We ran PBE+rVV10L on ordered Hf<sub>0.25</sub>Zr<sub>0.75</sub>C in I4/mmm, no. 139 and found that its computed band gap is 0.00 eV.

When Ba<sub>2</sub>CoNiO<sub>5</sub> in P4/mmm, no. 123 is calculated with TPSS, the net magnetic moment μ is 0.49 μB per atom.

When a substitutional strontium impurity at the lanthanum site (Sr<sub>La</sub>) in LaLuO<sub>2</sub>S in P3m1, no. 156 (under +1.5% of biaxial strain in the (0001) plane (on the ordered crystal's own axes), 1 in 7) is calculated with PBEsol+D3(BJ), the total spin moment per cell is 1 μ_B and the largest local spin magnetic moment μ<sub>spin</sub> is 0.178 μ_B.

When LaB<sub>6</sub> in Pm-3m, no. 221 is calculated with PW91, the DOS near E<sub>F</sub> (about ±0.2 eV) is 0.131 states/eV per atom.

We ran DFT (PBE) on K<sub>4</sub>Pb<sub>2</sub>P<sub>2</sub>BrCl in Immm, no. 71 (remark: doubtful: the k-mesh, or the interpolation on it, may be too coarse) and found that its volume is 35.6 Å³/atom.

When the (001) surface of Cu2As in P4/nmm (5.9 Å film) is calculated with DFT-LDA, the work function φ is 5.27 eV.

When stishovite (SiO<sub>2</sub>) in P4<sub>2</sub>/mnm, no. 136 is calculated with DFT-LDA, the computed band gap is 5.66 eV. As measured, it has an optical gap of 8.75 eV (single crystal, 290 K, optical absorption threshold).

When the IrPdGe (100) surface in P4/nmm, no. 129 (3.8 Å film) is calculated with SevenNet-l3i5 (machine-learned potential), the surface energy is 1.31 J m-2.

When the ordered AlAs<sub>0.25</sub>Sb<sub>0.75</sub> (010) surface in Cm, no. 8 (10.7 Å film) is calculated with TPSS, the EA is 4.43 eV.

We ran DFT (PBEsol) on a (110) thin film of AlSb (about 9 Å thick) and found that its EA is 4.25 eV.

When a nanosheet of ordered GaSe<sub>0.5</sub>S<sub>0.5</sub> is calculated with DFT (PBE), the EA is 3.74 eV.

We ran DFT-LDA on a nanosheet of CuSnO<sub>2</sub> in P4mm, no. 99 (3 layers) (remark: doubtful) and found that its work function φ is 5.54 eV.

We ran BLYP on the GeS (11-20) surface in R3m, no. 160 (16.9 Å film) and found that its ionization potential is 4.36 eV. As measured, GeS (orthorhombic layered, Pnma) has an ionisation energy of 5.74 eV (XPS).

When the ordered Sn<sub>0.5</sub>Si<sub>0.5</sub>O<sub>2</sub> (110) surface in C222<sub>1</sub>, no. 20 (15.3 Å film) is calculated with DFT (PBEsol), the surface energy is 0.51 J m-2.

We ran PBE+D4 on the ordered In<sub>0.5</sub>Ga<sub>0.5</sub>Bi (001) surface in P-4m2, no. 115 (9.5 Å film) (remark: doubtful: it includes the strain energy of another functional's geometry) and found that its surface energy is 0.48 J m-2.

When rosiaite (PbSb<sub>2</sub>O<sub>6</sub>) is calculated with DFT-LDA, the formation energy is -1.43 eV/atom.